{"compound": "monoclinic Rb2Ti2O5", "space_group": "C2/m", "method": "r²SCAN", "volume [Å³/atom]": 17}
{"compound": "tetragonal BaPdN", "space_group": "P4_2/mmc", "method": "r²SCAN", "volume [Å³/atom]": 21}
{"compound": "orthorhombic PbIF", "space_group": "Pnma", "method": "r2SCAN+rVV10", "volume [Å³/atom]": 27, "experiment": "PbIF (P4/nmm): volume = 26.33 Å³/atom (293 K, diffraction)"}
{"compound": "1T-Sc2CCl2", "space_group": "P-3m1", "method": "r2SCAN+D4", "volume [Å³/atom]": 18}
{"compound": "orthorhombic ordered PbBr0.5Cl1.5", "space_group": "Pmc2_1", "method": "r2SCAN+rVV10", "volume [Å³/atom]": 27}
{"compound": "trigonal Cu2ZrBr3Cl3", "space_group": "P3", "method": "r²SCAN", "volume [Å³/atom]": 27}
{"compound": "orthorhombic CdSiAs2", "space_group": "Pna2_1", "method": "r2SCAN+rVV10", "volume [Å³/atom]": 24}
{"compound": "CsAl3O5", "space_group": "C2/c", "method": "r²SCAN", "volume [Å³/atom]": 16}
{"compound": "cubic PdIn2", "space_group": "Fm-3m", "method": "r²SCAN", "volume [Å³/atom]": 22}
{"compound": "monoclinic Pb2(CN2)S", "space_group": "P2_1/m", "method": "r²SCAN", "volume [Å³/atom]": 20}
{"compound": "TaNbS8", "space_group": "Cc", "method": "r²SCAN", "volume [Å³/atom]": 24}
{"compound": "orthorhombic LuPdGa2", "space_group": "Cmcm", "method": "r²SCAN", "volume [Å³/atom]": 18}
{"compound": "orthorhombic LiCuS", "space_group": "Cmcm", "method": "r2SCAN+rVV10", "volume [Å³/atom]": 15}
{"compound": "monoclinic MoTeO5", "space_group": "P2_1", "method": "r2SCAN+rVV10", "volume [Å³/atom]": 15}
{"compound": "monoclinic NaAsF6", "space_group": "Cm", "method": "r²SCAN", "volume [Å³/atom]": 16}
{"compound": "cubic CaCuPb3", "space_group": "Pm-3m", "method": "r²SCAN", "volume [Å³/atom]": 29}